First-principles data

crystal  space group  case  method  remark  result  measured
In2 S5 Zn2  -  two-dimensional structure, strained +1% along both in-plane axes  PBE  -  E(ε) − E(0) 1.128 meV/atom; average in-plane stress (tensile positive) 1.461 N/m  -
Al2 B1 Ga1 N4  Pmm2  -  PET-MAD-S 1.6 (machine-learned potential)  -  mean atomic volume 9.4 Å³/atom  -
Ge5Sn7  Pmm2  -  GFN1-xTB (tight binding)  -  bulk modulus B_0 64 GPa  -
Ga3 O12 Sc3 W1  R3  -  optB86b-vdW  doubtful  direction-averaged hole mass m_h (harmonic mean) 2.763 mₑ  -
L10 NiAu  -  antiferromagnetic order between adjacent (100) planes  r²SCAN+rVV10  doubtful: it includes the strain energy of another functional's geometry  energy with respect to the ferromagnetically initialized state 24.64 meV per Ni atom  -
Ge1 Ni2 Si1  Pmn2_1  -2.4% axial strain in the [100] direction  PBE  -  a 3.321 Å; b-axis length 5.402 Å; unit-cell parameter c 5.773 Å; mass density 6.995 g/cc; mean NN distance 2.325 Å; min. Ni–1NN distance 2.280 Å  -
ZrGeO4  Cmmm  at 4.5 GPa  rigid-ion Morse (force field)  -  mean atomic volume 10.9 Å³/atom  ZrGeO4 (I41/a) at ambient pressure: volume = 10.41 Å³/atom (diffraction)
CsCl-type NiMn  -  -3% axial strain in the [111] direction  PBEsol  -  net magnetic moment μ 2.14 μ_B/atom  -
C5 Ge1 Si4  I-4  -  PBE  doubtful  conduction-band effective mass 0.30 mₑ  -
WMoS2Se2  P-6m2  +2% uniaxial strain along [1-100], other dimensions held  PET-OMat-S+D3(BJ) (machine-learned potential)  without LO-TO splitting  highest Γ-point phonon frequency 416 cm^-1  -
Zn2Al2O5  P63/mmc  at 4 GPa  r2SCAN  -  conduction-band effective mass 0.34 mₑ  -
Fe1 Mn1 Na1 O4  Imma  +1.5% axial strain in the [001] direction  PBE  -  mean atomic volume 11.4 Å³/atom  -
La3 N3 O4 Ti2  Immm  -  HSE03  -  computed E_gap 1.71 eV  -
SiPd  I-4m2  -  MACE-MPA-0 (machine-learned potential)  -  mean atomic volume 15.5 Å³/atom  SiPd (Pnma): volume = 14.51 Å³/atom (diffraction)
α-quartz silicon dioxide  -  +2% isotropic strain within the (0001) plane  PBE+D4  -  E(ε) − E(0) 2.718 meV/atom; mean in-plane normal stress in the tension-positive convention 1.683 GPa  -
Cr1 Fe1 V2  P4/mmm  -  PBEsol  -  ΔE_f -0.19 eV/atom  -
zinc metasilicate  R32  -3% strain along [0001], no Poisson relaxation  PBEsol  -  conduction-band effective mass 0.33 mₑ  -
Cd2 Se1 Te1  P-4m2  -  bond-order (force field)  -  energy relative to the ordered R3m structure -8.975 meV/atom  -
O6 Ru1 Sr2 Ti1  I4/m  -1.5% axial strain in the [001] direction  SevenNet-0 (machine-learned potential)  -  mean atomic volume 12.3 Å³/atom  -
AgCrS2  R3m  +2% biaxial strain in the (0001) plane  PBE  -  mean atomic volume 19.0 Å³/atom  unstrained AgCrS2 (R3m): volume = 17.93 Å³/atom (4 K, diffraction)
Fe4 Ni1  Fmmm  -1% isotropic strain within the (001) plane  LDA  -  mean atomic volume 10.2 Å³/atom  -
Fe3 Mo3 Si6 Zr1  Cmm2  at 15 gigapascals  SevenNet-0 (machine-learned potential)  not the ground state  mean atomic volume 13.1 Å³/atom  -
Hf1 Li8 O6  R-3  +1.5% isotropic strain within the (0001) plane  HSEsol  -  computed E_gap 7.05 eV  -
Co4NbZrSi4  C2/m  -  MACE-MPA-0 (machine-learned potential)  -  mean atomic volume 13.0 Å³/atom  -
rocksalt titanium mononitride  Fm-3m  +0.8% isotropic strain within the (111) plane  GFN1-xTB (tight binding)  -  E(ε) − E(0) 1.711 meV/atom; mean in-plane normal stress in the tension-positive convention 3.041 GPa  -
GST-225  Cm  -  MACE-MPA-0 (machine-learned potential)  -  mean atomic volume 32.5 Å³/atom  -
Ga5P2As2Sb  R3m  +1.5% biaxial strain in the (0001) plane  PBE  -  computed E_gap 0.00 eV  -
tungsten disulphide  P6_3/mmc  -2.4% isotropic strain within the (0001) plane  GFN1-xTB (tight binding)  -  E(ε) − E(0) 15.45 meV/atom; mean in-plane normal stress in the tension-positive convention -6.302 GPa  -
Cl2 O1 Sr2  Cmmm  at 1.5 gigapascals  PBE  doubtful  direction-averaged hole mass m_h (harmonic mean) 2.119 mₑ  -
O6 Si2 Zr1  C2  -  HSE06@PBE  -  computed E_gap 6.99 eV  -
Au1 Co1 Si2  Pmn2_1  -3.6% strain along [100], no Poisson relaxation  PBE  doubtful  E(ε) − E(0) 12.31 meV/atom  -
ZrTa2Si2Ge  Cmmm  at 15 GPa  PBE  -  electronic DOS in a window of about ±0.2 eV centered on the Fermi energy 0.448 states/eV per atom  -